With r2SCAN, we obtain for PdLi₂O₃ in C2/m an enthalpy of formation of -1.4 eV per atom.

As measured, TiO2 (Pbcn) has a band gap of 3.18 eV (powder, nanostructure, valence-loss EELS and UV-VIS diffuse reflectance). With G0W0 from r2SCAN, we obtain for titanium dioxide-II in Pbcn a calculated Eg^G₀W₀ of 4.24 eV.

Calculations on RhSbP in P21/c with r2SCAN yield a calculated bandgap of 0.5 eV.

Experimentally, SnRh (P213) has a volume of 16.92 Å³/atom (diffraction). Calculations on SnRh in Pnma with r2SCAN yield an average volume per atom of 19 Å³ per atom.

With r2SCAN, we obtain for LaSI (lanthanum sulfide iodide) in P4/nmm a r2SCAN electronic dielectric constant of 5.96.

Calculations on ordered Rb₀.₅Li₁.₅Pt₃ in P6̄2m with PBE yield a net magnetic moment μ of 0.0 μB/atom.

With r2SCAN, we obtain for KMgVO₄ (potassium magnesium vanadate) in Pnma an average volume per atom of 13 Å³ per atom.

Calculations on ZnCs₂O₂ in I4/mmm with HSE06 yield a calculated bandgap of 3.4 eV.

Calculations on a Pt₇Mg(111) slab in Fm3̄m with PBE yield a specific surface energy of 1.5 J/m^2.

With VASP (PBEsol with hybrid band edges), we obtain for SnSe doped to 10^20.4 cm⁻³ with sodium and grown at 500 °C with the anion chemical potential a fraction 1 of the way from the anion-poor to the anion-rich limit a log₁₀ of the valence-band hole concentration in cm⁻³ of 20.40, an acceptor level measured from the valence-band edge of 0.00163 eV and a solute supersaturation Δμ of 0.149 eV.

Experimentally, GeO2 (P42/mnm) has a band gap of 4.68 eV (rutile). With HSE06, we obtain for rutile germanium dioxide a calculated min. direct gap of 3.81 eV and a calculated band gap with SOC of 3.82 eV.

With evGW0 from r2SCAN, we obtain for cubic perovskite potassium magnesium chloride an Eg^dir (evGW₀) of 8.88 eV.